{"formula": "ZrHf₅S₃", "sg": "R3", "xc": "SCAN", "remark": "doubtful: it includes the strain energy of another functional's geometry", "formation enthalpy [eV atom⁻¹]": -1.13}
{"formula": "C₁₃H₁₀N₄Te₅", "sg": "C2", "case": "biaxially strained by +1.5% in the (010) plane", "xc": "PET-OMAD-S+D3(BJ) (machine-learned potential)", "remark": "doubtful: it relaxed to a cell whose proportions differ from the given one's by over 8%", "E_strained − E_unstrained [meV/atom]": 0.560, "half-trace of the in-plane stress tensor (compression negative) [GPa]": 0.362}
{"formula": "Rb2AgBiBr6", "sg": "Fm-3m", "case": "+1% uniaxial strain along [111]", "xc": "PET-OMat-S (machine-learned potential)", "mean atomic volume [Å3/atom]": 37.3}
{"formula": "Ti2PdNiGa4", "sg": "Amm2", "xc": "PBEsol", "mean atomic volume [Å3/atom]": 14.7}
{"formula": "MnIrCoAl", "sg": "P4/nmm", "xc": "rVV10", "element-resolved orbital moment for the most magnetic element [μ_B]": 0.063, "Poisson's ratio νH in the Hill approximation": 0.308, "longitudinal sound speed in the polycrystalline material [km s⁻¹]": 5.460, "aggregate shear-wave velocity VS [km s⁻¹]": 2.873, "Debye temperature from elastic constants [K]": 405.7}
{"formula": "AlMo5", "sg": "Cmmm", "xc": "EAM (force field)", "mean atomic volume [Å3/atom]": 16.0}
{"formula": "OsCsBr₆", "sg": "R3̄m", "xc": "rSCAN", "magnetic moment per atom [Bohr magnetons per atom]": 0.38}
{"formula": "M'-yttrium tantalate", "xc": "HSE06", "calculated minimum vertical band gap [eV]": 6.168, "experiment": "YTaO4 (C2/c): band gap = 5.0 eV (transmittance)"}
{"formula": "PbSrH₂O₂ClBr", "sg": "P3m1", "case": "+0.8% uniaxial strain parallel to [112̄0]", "xc": "HSE06", "mean atomic volume [Å3/atom]": 19.7}
{"formula": "C₂Cl₄N₃P", "sg": "Cmcm", "xc": "HSE06+D3", "calculated minimum vertical band gap [eV]": 4.971}
{"formula": "TaWNb2Si4As4", "sg": "I4mm", "xc": "r²SCAN", "mean atomic volume [Å3/atom]": 15.9}
{"formula": "MgCd2Zn2O5", "sg": "C2", "xc": "PBEsol", "mean atomic volume [Å3/atom]": 13.5}
{"formula": "CrRbSe₂O₈", "sg": "P3̄", "case": "parallel spin configuration", "xc": "PBE0-1/3", "magnetic moment per atom [Bohr magnetons per atom]": 0.25}
{"formula": "CoRu₄Hf₅", "sg": "P4/mmm", "xc": "HSE06", "calculated electronic band gap [eV]": 0.00}
{"formula": "Ga₂Zn₃Se₆", "sg": "R3", "xc": "LDA (VWN)", "harmonic average of the effective mass of holes over crystal directions [m0]": 0.693}
{"formula": "Zn₂Hg₃Mg₂Se₇", "sg": "R3m", "xc": "SevenNet-0 (machine-learned potential)", "elastic stiffness coefficient c44 [GPa]": 10.01, "Poisson's ratio νH in the Hill approximation": 0.363, "longitudinal sound speed in the polycrystalline material [km s⁻¹]": 3.326, "aggregate shear-wave velocity VS [km s⁻¹]": 1.541, "Debye temperature from elastic constants [K]": 170.9}
{"formula": "TlCrO2Cl2", "sg": "Pmm2", "case": "spins alternating (001) planes", "xc": "PBE0", "maximum local spin moment [μ_B]": 2.669}
{"formula": "W₂SSe₂Te", "sg": "P3m1", "case": "biaxially strained by -0.8% in the (0001) plane", "xc": "HSE06+D3", "strain component in the direction normal to (0001) [%]": 0.290}
{"formula": "SiSn", "sg": "P3m1", "xc": "r²SCAN", "harmonic average of the effective mass of holes over crystal directions [m0]": 0.128}
{"formula": "ULi₂O₃", "sg": "C2/m", "xc": "rMS-RPBEl", "maximum local spin moment [μ_B]": 1.982}
{"formula": "B₆As₅Sb", "sg": "Cm", "case": "biaxially strained by +2% in the (001) plane", "xc": "GLLB-SC", "calculated minimum vertical band gap [eV]": 1.343}
{"formula": "Ni₄W₃NbGe₄", "sg": "Pm", "xc": "SevenNet-l3i5 (machine-learned potential)", "mean atomic volume [Å3/atom]": 13.9}
{"formula": "C₂H₃P", "sg": "Cmc2₁", "case": "under 4.5 GPa pressure", "xc": "HSE06+D3", "calculated electronic band gap [eV]": 3.43}
{"formula": "AuFe₂Ta₃", "sg": "P4/mmm", "xc": "PBEsol", "lowest ω_opt(Γ) (< 0 if imaginary) [cm⁻¹]": 68.07}